Calculated properties

| formula | space group | case | measured | method | theoretical bandgap energy [eV] |
|---|---|---|---|---|---|
| 2H delafossite AgAlO$_{2}$ | - | - | AgAlO2 (Pna21): band gap 2.8 eV (powder) | hybrid DFT (HSE06) | 2.88 |
| delafossite PdCoO$_{2}$ | R$\bar{3}$m | +1.5% uniaxial strain along [1-100] | unstrained PdCoO2 (delafossite, R-3m): band gap 0 eV (metallic, no gap) | mTASK | 0.00 |
| ZrGe$_{2}$C$_{3}$ | Imm2 | - | - | hybrid DFT (HSE06) | 1.58 |
| Ba$_{5}$In | P4/mmm | +2.4% biaxial strain in the (100) plane | - | hybrid DFT (HSE06) | 0.00 |
| Sn$_{2}$PtS$_{6}$ | P$\bar{3}$m1 | - | - | HISS | 1.93 |
| PdIn$_{2}$SnBi | P3m1 | on the lattice of CuIn2SnBi | - | LDA (VWN) | 0.00 |
| TiCoAl | I4mm | -1% uniaxial strain along [001] | - | HISS | 0.00 |
| ZrTe$_{2}$S$_{6}$ | C2/m | -3% biaxial strain in the (001) plane, other dimensions held | - | rVV10 | 0.80 |
| orthorhombic Ga2Se3 | Imm2 | - | Ga2Se3 (β, Cc): band gap 1.96 eV (300 K, indirect, electroabsorption) | DFT (LDA) | 0.48 |
| Ba$_{4}$Si$_{3}$GeO$_{12}$ | P1 | - | - | DFT-PBEsol | 4.18 |
| TiTaNbC$_{3}$ | P$\bar{3}$m1 | - | - | MS-B86bl | 0.00 |
| FrKF$_{2}$ | R$\bar{3}$m | -3.6% biaxial strain in the (0001) plane, other dimensions held | - | CAM-B3LYP | 10.25 |